Calculated properties

Task: estimate the DFT-PBEsol result for β-Sn.
Answer: density of states N(E) averaged over approximately E<sub>F</sub> ± 0.2 eV 0.452 states/eV per atom and average electron speed at the Fermi level 13.14 10⁵ m/s

Q: What does DFT-PBE give for rhombohedral Tl<sub>2</sub>ClBr [No. 166]?
A: The calculated lowest direct bandgap is 2.052 eV.

Task: estimate the vdW-DF-cx result for a free-standing 2D crystal of monoclinic In<sub>2</sub>SeS [No. 8] (layer number N = 1).
Answer: IP 6.10 eV

Task: estimate the PW91 result for the (0001) surface of rhombohedral Y<sub>2</sub>O<sub>3</sub> [No. 167] (10.1 Å thin film).
Answer: IP 3.58 eV

Q: What does DFT-PBE give for trigonal Zn<sub>2</sub>CaAs<sub>2</sub> [No. 164]?
A: The cell parameter a is 4.193 Å, the lattice parameter c is 7.034 Å, the mass density is 4.971 g cm⁻³, the mean NN distance is 2.640 Å and the minimum nearest-neighbour distance is 2.544 Å.
Measurements on Zn2CaAs2 (P-3m1) find a = 4.162, c = 7.01 Å (CaAl2Si2 type, X-ray diffraction) and a density of 5.06 g/cm³ (CaAl2Si2 type, X-ray density, X-ray diffraction).

Task: estimate the DFT (LDA) result for Vac<sub>Hf</sub><sup>0</sup> in monoclinic SnHfO<sub>4</sub> [No. 11] (24-atom supercell).
Answer: average nearest-neighbor outward relaxation at the defect site 0.154 Å and maximum host-atom displacement 0.262 Å

Task: estimate the GLLB-SC result for the (11-20) surface of CuPt-ordered AlInP<sub>2</sub> [No. 160] (4.0 Å thin film).
Answer: calculated lowest direct bandgap 3.495 eV
Measurements on Al0.5In0.5P (alloy, F-43m) find a smallest direct gap of 2.69 eV (film, 5 K).

Task: estimate the DFT-r2SCAN result for the (001) surface of cubic PtS<sub>2</sub> [No. 205] (8.7 Å thin film) (remark: doubtful: the cells may differ in a second way, such as a distortion that only some of them made, so their differences needn't come from the stated change).
Answer: IP 5.54 eV